Simulation summary

RbNa2Np2O7 (rubidium sodium neptunium oxide) (space group I4/mmm) by r2SCAN → atomic volume 15 Å³ per atom
intermetallic MgHfPd3 (space group Cm) by r2SCAN → atomic volume 16 Å³ per atom
cesium hydride (CsH) (space group Cmcm) by r²SCAN+rVV10 → atomic volume 28 Å³ per atom; vs observed: CsH (Fm-3m): volume 32.40 Å³/atom (diffraction)
guanine (C5H5N5O) (space group P21/c) by r²SCAN+rVV10 → atomic volume 8 Å³ per atom; vs observed: volume 8.75 Å³/atom (120 K, diffraction)
SnIr2Te6 (tin iridium telluride) (space group C2/m) by r²SCAN+rVV10 → atomic volume 27 Å³ per atom
Li3NiCr3S8 (space group R-3m) by r2SCAN → atomic volume 16 Å³ per atom
La2CoGaO6 (lanthanum cobalt gallium oxide) (space group R-3) by r²SCAN+U → atomic volume 11 Å³ per atom
TlSrSmBr6 (thallium strontium samarium bromide) (space group P-31c) by r²SCAN+rVV10 → atomic volume 38 Å³ per atom
Fr3PaSe4 (francium protactinium selenide) (space group Cmmm) by r²SCAN+rVV10 → atomic volume 40 Å³ per atom
intermetallic FeNi5Pt6 (space group Cmmm) by r2SCAN → atomic volume 13 Å³ per atom
Pb2PoS (space group R-3m) by r²SCAN+rVV10 → atomic volume 31 Å³ per atom
Cs2LiCmCl6 (space group Fm-3m) by r²SCAN+rVV10 → atomic volume 29 Å³ per atom
KBa2WO6 (potassium barium tungsten oxide) (space group P21/c) by r2SCAN → atomic volume 17 Å³ per atom
SrSn5Te7 (strontium tin telluride) (space group Cmcm) by r²SCAN+rVV10 → atomic volume 32 Å³ per atom
intermetallic Pd2Pt7 (space group P-31m) by r2SCAN → atomic volume 15 Å³ per atom
Ca3Au2Ge (calcium gold germanide) (space group Cmmm) by r2SCAN → atomic volume 24 Å³ per atom
C6H5N2NaO6 (space group C2) by r²SCAN+rVV10 → atomic volume 10 Å³ per atom; vs observed: volume 10.05 Å³/atom (203 K, diffraction)
Na2TlHgF8 (sodium thallium mercury fluoride) (space group P-1) by r2SCAN → atomic volume 13 Å³ per atom
intermetallic SrZrCu4Al2 (space group P-6m2) by r2SCAN → atomic volume 18 Å³ per atom
Tm2MgGe2 (space group P4/mbm) by r2SCAN → atomic volume 21 Å³ per atom
CeSm2ErN4 (cerium samarium erbium nitride) (space group P2/m) by r2SCAN → atomic volume 16 Å³ per atom
Sr16Cu8O23 (strontium copper oxide) (space group P-1) by r²SCAN+U → atomic volume 15 Å³ per atom
Na3Ac2UTe6 (sodium actinium uranium telluride) (space group C2/m) by r²SCAN+rVV10 → atomic volume 35 Å³ per atom
Cu2OF2 (space group Fddd) by r2SCAN → atomic volume 15 Å³ per atom
CsLi2Cd2F7 (cesium lithium cadmium fluoride) (space group Imm2) by r2SCAN → atomic volume 14 Å³ per atom
RbRhUS3 (rubidium rhodium uranium sulfide) (space group Cmcm) by r2SCAN → atomic volume 24 Å³ per atom
C20H28N2O4 (space group P-1) by r²SCAN+rVV10 → atomic volume 8 Å³ per atom
Cs2ThPu3O12 (space group C2/m) by r2SCAN → atomic volume 18 Å³ per atom
URuS3 (space group Pnma) by r2SCAN → atomic volume 18 Å³ per atom
C34H22N2S6 (space group P-1) by r²SCAN+rVV10 → atomic volume 10 Å³ per atom
intermetallic BaPd2Zn3 (space group Cmcm) by r2SCAN → atomic volume 20 Å³ per atom
K2TlNiF6 (potassium thallium nickel fluoride) (space group R-3) by r²SCAN+U → atomic volume 16 Å³ per atom